DFT results

| formula | space group | system | experiment | theory | remark | result |
|---|---|---|---|---|---|---|
| B2NP | P-6m2 | - | - | rev-vdW-DF2 | - | atomic volume 12 Å³ per atom |
| Sn5SbAs6 | Cm | - | - | PBE | - | ΔH_f 0.0 eV atom⁻¹ |
| MgSrB8 | Pmn2_1, No. 31 | - | - | MACE-MPA-0 (machine-learned potential) | - | lowest zone-center optical phonon frequency (negative if imaginary) 92.56 cm⁻¹ |
| AgNaO | I4/mmm, No. 139 | - | volume = 17.43 Å³/atom (diffraction) | PBE | - | atomic volume 18 Å³ per atom |
| Au2NaLa3O6 | C2/m, No. 12 | - | - | PBEsol | doubtful | electron effective mass 1.12 mₑ |
| ZnBaRb2F6 | P4/mmm, No. 123 | - | - | LDA | - | electron effective mass 0.51 mₑ |
| MnCdTe2 | P-3m1, No. 164 | - | - | PBE | - | D(E) averaged from about 0.2 eV below to about 0.2 eV above E_F 0.406 states/eV per atom; Fermi-surface average of v_F 3.793 10⁵ m/s; spin polarization near the Fermi level -5.45 %; largest local spin magnetic moment μ_spin 4.121 Bohr magnetons |
| LuAlO3 | R32 | - | - | LDA | - | electron effective mass 0.43 mₑ |
| ordered AlP0.8As0.2 | R3m, No. 160 | - | - | LDA | - | harmonic mean of the directional hole effective masses 0.355 mₑ |
| Sn2Rb2O5 | P4/mmm, No. 123 | - | - | PBEsol | - | atomic volume 16 Å³ per atom |
| IrCo | Pm | -1% biaxial strain in the (010) plane | - | PBE | - | d_max from Co to its first coordination shell 2.704 angstrom; strain perpendicular to the (010) plane 0.569 % |
| CoNiB2 | I-4m2, No. 119 | - | - | PET-OMat-S (machine-learned potential) | - | VRH shear modulus G 118.2 GPa; Hill-averaged Young's modulus 310.0 GPa; elastic stiffness constant C11 368.4 GPa; elastic stiffness constant C12 217.0 GPa; elastic stiffness constant C13 202.6 GPa; elastic stiffness constant C33 504.1 GPa |
| Ir2TlSn2 | P-3m1 | - | - | PET-OMat-S (machine-learned potential) | without LO-TO splitting | highest optical phonon frequency at Γ 161 cm⁻¹ |
| Sb3Ga4As7 | R3m | - | - | PET-MAD-S 1.6 (machine-learned potential) | doubtful: the cells may differ in a second way, such as a distortion that only some of them made, so their differences needn't come from the stated change | bulk modulus B_0 49 GPa |
| Bi2Sn2Ni3 | Cm, No. 8 | at 9 GPa | - | MACE-MPA-0 (machine-learned potential) | - | atomic volume 18 Å³ per atom |
| Al2SeS | P-6m2 | -0.75% biaxial strain in the (0001) plane | - | PBE+D3(BJ) | - | strain perpendicular to the (0001) plane 0.376 % |
| rock-salt BaO | - | at 2 GPa | - | LDA | - | harmonic mean of the directional hole effective masses 0.895 mₑ |
| SnGe7 | P3m1 | - | SnGe7 (alloy, Fd-3m): band gap = 0.49 eV (film, 4 K, photoluminescence peak) | HSE06 | - | computed electronic band gap 0.0 eV |
| SnSi4C5 | P3m1 | - | - | MACE-MPA-0 (machine-learned potential) | - | elastic stiffness constant C44 101.8 GPa |
| ordered Cd0.25Zn0.75O | Cm, No. 8 | at 4 GPa | - | MACE-MPA-0 (machine-learned potential) | - | atomic volume 13 Å³ per atom |
| NbZrSe2Te2 | - | freestanding sheet | - | LDA | - | mean nearest-neighbour distance 2.660 angstrom; separation of the outermost nuclei along the surface normal 3.481 angstrom; unit-cell parameter a 3.624 angstrom; b lattice parameter 6.290 angstrom; average nearest-neighbor distance at the 6-coordinate Nb site 2.690 angstrom |
| Pd2PrSb2 | I4/mmm, No. 139 | - | - | r2SCAN | - | net spin moment 0.5 μB per atom |
| Ge2NI | Pmn2_1, No. 31 | - | - | LDA | - | harmonic mean of the directional hole effective masses 0.263 mₑ; VRH shear modulus G 13.71 GPa; Hill-averaged Young's modulus 35.98 GPa; Hill-averaged Poisson ratio 0.312 |
| MoHfN2 | P-6m2, No. 187 | at 12 GPa | - | PBEsol | - | lowest zone-center optical phonon frequency (negative if imaginary) 167.3 cm⁻¹ |